First-principles data

With PBE, we obtain for Mn2PtZn in P4/mmm a density of states within about 0.4 eV of the Fermi level of 0.764 states/eV per atom and a largest spin moment on one atom of 3.552 μB.
With LDA, we obtain for FeCo2Ni in P4mm a calculated band gap of 0.0 eV.
Calculations on W4SSe7 in P3m1 (biaxially strained by +2.4% in the (0001) plane) with GLLB-SC yield an electron effective mass of 0.45 m_e.
Calculations on vacancy-ordered double perovskite Cs2SnI6 (-2.25% strain applied along the [111] axis) with PET-OMat-S (machine-learned potential) yield an energy relative to the unstrained cell of 0.891 meV/atom and a uniaxial stress, positive in tension of -0.276 GPa.
With PBEsol, we obtain for CoNiGeSi in Pmm2 a volume of 12 Å³/atom.
Calculations on Ga2SeS in R3m with PBE+D3(BJ) (remark: doubtful) yield a density of 4.536 g/cm³ and a lattice constant c of 23.43 Å.
With LDA, we obtain for LaTiSi2 in Pmn2_1 a density of states within about 0.2 eV of the Fermi level of 0.664 states/eV per atom.
With PET-MAD-S 1.6 (machine-learned potential), we obtain for La4SbAs3 in Pm-3m a formation energy of -1.7 eV/atom.
With MACE-MPA-0 (machine-learned potential), we obtain for Zn2SeTe in R3m an elastic constant C44 of 19.53 GPa, a Poisson's ratio (Hill average) of 0.303, a longitudinal speed of sound in a polycrystal of 3.858 km/s, a transverse speed of sound in a polycrystal of 2.051 km/s and an elastic Debye temperature of 228.3 K.
With PBE+D3(BJ), we obtain for NbW3S8 in P-6m2 a volume of 18 Å³/atom.
With r²SCAN+D3(BJ), we obtain for InGaS2 in P-6m2 (+1.5% strain applied along the [0001] axis) a calculated band gap of 1.6 eV.
With PBEsol, we obtain for Ti3CoSi4 in Pmmm (at 16 GPa) a density of states within about 0.2 eV of the Fermi level of 0.957 states/eV per atom and a largest spin moment on one atom of 0.000 μB.
Calculations on PbSc2B2O7 in R32 with MACE-MPA-0 (machine-learned potential) yield a bulk modulus of 71 GPa.
With r²SCAN+D3(BJ), we obtain for MgSiP2 in P3m1 (lattice fixed to that of MgSiAs2) a density of states within about 0.2 eV of the Fermi level of 0.109 states/eV per atom.
Calculations on zinc-blende CdS (biaxially strained by +0.75% in the (110) plane) with PBEsol (remark: without LO-TO splitting) yield a highest zone-center phonon of 232 cm-1. When CdS (F-43m) is measured, the highest zone-centre phonon is 246 cm⁻¹ (film, 4.1 nm, 100 K, in situ resonant Raman).
Calculations on rutile GeO2 (at 7.5 GPa) with PBEsol yield a volume of 9 Å³/atom. As measured, GeO2 (P42/mnm) at ambient pressure has a volume of 9.22 Å³/atom (diffraction).
With PBE+U, we obtain for La2VO5 in I4/m a volume of 15 Å³/atom.
Calculations on GaAsP2Se6 in P2_1 with PBE yield an electron effective mass of 0.66 m_e.
With PBE, we obtain for a 2D sheet of ZrS2 (+3% in-plane biaxial strain) an ionization potential of 6.8 eV.
With PET-OMat-S (machine-learned potential), we obtain for MgZnSe2 in R-3m (+2% uniaxial strain along [0001], other dimensions held) (remark: without LO-TO splitting) a highest zone-center phonon of 247 cm-1.
Calculations on Ag2In2Si in Cm with PBEsol yield a volume of 20 Å³/atom.
Calculations on W2Mo3N5 in P-6m2 with PBEsol yield a lattice constant a of 2.845 Å, a lattice constant c of 14.26 Å, a density of 12.05 g/cm³, a mean distance to the nearest neighbour of 2.161 Å, a shortest distance from N to its first shell of neighbours of 2.147 Å and a longest distance from N to its first shell of neighbours of 2.211 Å.
Calculations on Cu2InAlO4 in P-3m1 (biaxially strained by -1.6% in the (0001) plane) with SevenNet-0+D3(BJ) (machine-learned potential) yield an energy relative to the unstrained cell of 4.001 meV/atom and a mean in-plane stress, positive in tension of -3.500 GPa.
Calculations on rock-salt NbC (biaxially strained by +0.8% in the (001) plane) with optB88-vdW yield a volume of 12 Å³/atom. Experimentally, unstrained NbC (Fm-3m) has a volume of 11.16 Å³/atom (diffraction).
With PBEsol, we obtain for Co5Ge2Si3 in P4/mmm (biaxially strained by +0.75% in the (001) plane) a volume of 11 Å³/atom.
With PBE, we obtain for GaAlPSb in R3m an electron effective mass of 0.14 m_e.
With PBE+D3(BJ), we obtain for CuAlO2 in P4/mmm a density of 4.848 g/cm³, a mean distance to the nearest neighbour of 1.959 Å, a lattice constant a of 3.610 Å, a lattice constant c of 3.220 Å and a mean distance from the Al site to its 4 nearest neighbours of 1.805 Å. Experiment gives CuAlO2 (rhombohedral, R-3m) a density of 5.104 g/cm³ (X-ray).
Calculations on YAu2P2 in I4/mmm (on the lattice of YNi2P2) with PBEsol yield a calculated band gap of 0.0 eV.
Calculations on wurtzite AlSb in P6_3mc with GLLB-SC yield a hole mass (harmonic mean over directions) of 0.262 m_e. Measurements on AlSb (F-43m) find a hole mass of 0.4 m_e.
Calculations on ReMoO6 in P2/m with r2SCAN yield a density of states within about 0.4 eV of the Fermi level of 0.206 states/eV per atom.
Calculations on SnSiC2 in I-42d with PET-MAD-S 1.6 (machine-learned potential) yield a volume of 13 Å³/atom.
Calculations on CoCuAl5 in Cm (+2.4% strain applied along the [010] axis) with r2SCAN yield a lattice constant a of 11.87 Å, a lattice constant b of 2.761 Å, a lattice constant c of 6.310 Å, a density of 4.272 g/cm³, a mean distance to the nearest neighbour of 2.514 Å and a shortest distance from Al to its first shell of neighbours of 2.470 Å.